## PtNiTa6 [Pm-3]
MS1 results
calculated E_gap: 0.00 eV

## Fe2Y2CSi2 [C2/m], 1.5 GPa
PBEsol+SOC results
calculated E_gap: 0.00 eV
experiment: Fe2Y2CSi2 (C2/m) at ambient pressure: band gap 0 eV (a metal, no gap)